Simulation summary

According to PBEsol, LuVAsO (space group No. 51) has a Hill shear modulus of 20.04 GPa, an isotropic Young's modulus in the Voigt–Reuss–Hill (VRH) scheme of 56.40 GPa, a maximum atom-resolved spin moment of 1.732 μ_B, a Poisson's ratio ν_H in the Hill approximation of 0.407, a polycrystalline longitudinal elastic wave velocity v_l of 4.095 km s⁻¹ and a polycrystalline shear wave velocity of 1.619 km s⁻¹.

According to PET-OMat-S (machine-learned potential), ZrFeCoIn (space group No. 216) has a Hill shear modulus of 83.93 GPa, an isotropic Young's modulus in the Voigt–Reuss–Hill (VRH) scheme of 210.4 GPa, a c11 of 246.8 GPa, a c12 of 90.27 GPa, a c44 of 87.95 GPa and a Poisson's ratio ν_H in the Hill approximation of 0.254.

At the MACE-MPA-0+D3(BJ) (machine-learned potential) level, cubic nitrogen dioxide (space group No. 204) shows a Hill shear modulus of 5.62 GPa, an isotropic Young's modulus in the Voigt–Reuss–Hill (VRH) scheme of 14.31 GPa, a c11 of 17.91 GPa, a c12 of 6.83 GPa, a c44 of 5.67 GPa and a Poisson's ratio ν_H in the Hill approximation of 0.274.

According to MACE-MPA-0 (machine-learned potential), MoAsF₆ (space group No. 148) has a Hill shear modulus of 21.30 GPa, an isotropic Young's modulus in the Voigt–Reuss–Hill (VRH) scheme of 51.29 GPa, a c11 of 54.80 GPa, a c12 of -0.07 GPa, a c13 of 26.38 GPa and a c33 of 58.28 GPa.

According to PET-OMat-S (machine-learned potential), Ti₂ZrPd₄Ge₂Si₂ (space group No. 71) has a Hill shear modulus of 62.55 GPa, an isotropic Young's modulus in the Voigt–Reuss–Hill (VRH) scheme of 165.3 GPa, a Poisson's ratio ν_H in the Hill approximation of 0.321, a polycrystalline longitudinal elastic wave velocity v_l of 5.548 km s⁻¹, a polycrystalline shear wave velocity of 2.846 km s⁻¹ and a Debye temperature derived from elastic moduli of 377.3 K.

At the PBEsol level, Ba₂GaVO₆ (space group No. 225) shows a Hill shear modulus of 95.58 GPa, an isotropic Young's modulus in the Voigt–Reuss–Hill (VRH) scheme of 241.3 GPa, a c11 of 256.8 GPa, a c12 of 125.6 GPa and a c44 of 123.0 GPa.

At the MACE-MPA-0 (machine-learned potential) level, Cd7Se3Te4 (space group R3m) shows a Hill shear modulus of 12.56 GPa, an isotropic Young's modulus in the Voigt–Reuss–Hill (VRH) scheme of 33.75 GPa, a c11 of 57.04 GPa, a c12 of 27.30 GPa, a c13 of 23.06 GPa and a c33 of 62.34 GPa.

According to r²SCAN, KB₂AsO₆ (space group No. 148) (fixed KB₂SbO₆ cell) has a Hill shear modulus of 41.58 GPa, an isotropic Young's modulus in the Voigt–Reuss–Hill (VRH) scheme of 96.82 GPa, a c11 of 216.5 GPa, a c12 of 22.75 GPa and a c13 of 11.17 GPa.

At the PET-OMAD-S (machine-learned potential) level, Ba₂PbS₃ (space group No. 164) shows a Hill shear modulus of 23.83 GPa, an isotropic Young's modulus in the Voigt–Reuss–Hill (VRH) scheme of 61.23 GPa, a c11 of 77.35 GPa, a c12 of 27.13 GPa, a c13 of 37.82 GPa and a c33 of 66.78 GPa.

At the PBEsol level, wurtzite mercury selenide (space group No. 186) shows a Hill shear modulus of 13.86 GPa, an isotropic Young's modulus in the Voigt–Reuss–Hill (VRH) scheme of 38.28 GPa, a c11 of 74.09 GPa, a c12 of 48.51 GPa, a c13 of 38.27 GPa and a c33 of 82.44 GPa. As measured, HgSe (F-43m) has a shear modulus of 14.8 GPa (isotropic average of measured elastic constants).

According to PET-OMAD-S (machine-learned potential), ordered Mg₀.₄Cd₀.₆S₀.₆Te₀.₄ (space group No. 160) has a Hill shear modulus of 15.08 GPa, an isotropic Young's modulus in the Voigt–Reuss–Hill (VRH) scheme of 40.93 GPa, a c11 of 72.98 GPa, a c12 of 37.98 GPa, a c13 of 32.02 GPa and a c33 of 80.27 GPa.

According to PET-OMat-S (machine-learned potential), Ta₃Au (space group No. 65) (at 8 GPa) has a Hill shear modulus of 64.94 GPa, an isotropic Young's modulus in the Voigt–Reuss–Hill (VRH) scheme of 177.6 GPa, a Poisson's ratio ν_H in the Hill approximation of 0.368, a polycrystalline longitudinal elastic wave velocity v_l of 4.177 km s⁻¹, a polycrystalline shear wave velocity of 1.911 km s⁻¹ and a Debye temperature derived from elastic moduli of 248.1 K.